{"formula": "V₃TiC₂Ge₂", "sg": "P3m1", "xc": "HSE", "mean atomic volume [Å³/atom]": 12}
{"formula": "rhombohedral lithium niobate", "sg": "R3c", "case": "(112̄0) plane strained biaxially by +1%", "xc": "G0W0+BSE", "Eb (lowest direct exciton) [eV]": 0.684, "excitation energy of the lowest-lying bright excitonic state [eV]": 5.179, "index of refraction n at a wavelength of 589 nm accounting for electron-hole attraction": 2.261, "experimental value": "unstrained LiNbO3 (R3c): refractive index = 2.29 (at 600 nm)"}
{"formula": "TaWMo₂P₄", "sg": "Fmm2", "xc": "GGA-PBEsol", "ρ(300 K) [μΩ cm]": 20}
{"formula": "In₄PBiSb₂", "sg": "R3m", "xc": "PET-OMAD-S (machine-learned potential)", "G_VRH [GPa]": 19.47, "isotropic Young's modulus in the Voigt–Reuss–Hill (VRH) scheme [GPa]": 50.68, "c11 [GPa]": 70.20, "c12 [GPa]": 27.67, "c13 [GPa]": 26.10, "c33 [GPa]": 82.98}
{"formula": "W2Ru2GeSi7", "sg": "P4mm", "xc": "GGA-PBEsol", "density of states within about 0.4 eV of the Fermi energy [states/eV per atom]": 0.414, "DOS spin polarization near EF [%]": -6.43, "G_VRH [GPa]": 120.5, "isotropic Young's modulus in the Voigt–Reuss–Hill (VRH) scheme [GPa]": 305.0, "c11 [GPa]": 308.0, "c12 [GPa]": 197.2}
{"formula": "ZrNbVW", "sg": "F-43m", "xc": "GGA-PBEsol", "bulk modulus B0 [GPa]": 184}
{"formula": "Ag₄S₅O", "sg": "C2", "xc": "TM", "remark": "doubtful: it includes the strain energy of another functional's geometry", "enthalpy of mixing ΔH_mix from the Fdd2 end members Ag₂O₃ and Ag₂S₃ [meV atom⁻¹]": 31.31}
{"formula": "LiAlTe2", "sg": "P3m1", "xc": "PET-OMat-S (machine-learned potential)", "mean atomic volume [Å³/atom]": 27}
{"formula": "YGeNO₂", "sg": "Imma", "xc": "GGA-PBEsol", "frequency of the lowest Γ-point optical mode (negative values denote imaginary frequencies) [cm⁻¹]": -54.42, "average high-frequency dielectric constant": 6.241, "isotropically averaged refractive index n(λ → ∞)": 2.498}
{"formula": "LaPtBN", "sg": "P4/nmm", "xc": "r²SCAN", "phonon-induced electrical resistivity in the c direction at room temperature [μΩ cm]": 31.00}
{"formula": "LiRbNa₂S₂", "sg": "P4mm", "xc": "r²SCAN", "hole effective mass mh* harmonically averaged over directions [m_e]": 1.031}
{"formula": "LaYMn₂Rh₂P₄", "sg": "C222", "xc": "MACE-MPA-0 (machine-learned potential)", "mean atomic volume [Å³/atom]": 16}
{"formula": "Zr4S3SeTe4", "sg": "P3m1", "xc": "rVV10", "formation energy from the elements [eV/atom]": -1.2}
{"formula": "VSb2", "sg": "I4/mcm", "xc": "MACE-MPA-0 (machine-learned potential)", "mean atomic volume [Å³/atom]": 20, "experimental value": "volume = 20.18 Å³/atom (293 K, diffraction)"}
{"formula": "Ag₂SiS₃", "sg": "Cc", "case": "uniaxially strained by -2% along [010]", "xc": "HSE", "computed direct band gap [eV]": 2.494, "E_strain [meV atom⁻¹]": 1.625, "longitudinal stress in uniaxial tension (+) or compression (−) [GPa]": -1.177}
{"formula": "SrInFeF₆", "sg": "P3m1", "case": "lattice parameters set to BaInFeF₆ values", "xc": "SevenNet-0 (machine-learned potential)", "frequency of the lowest Γ-point optical mode (negative values denote imaginary frequencies) [cm⁻¹]": -111.4}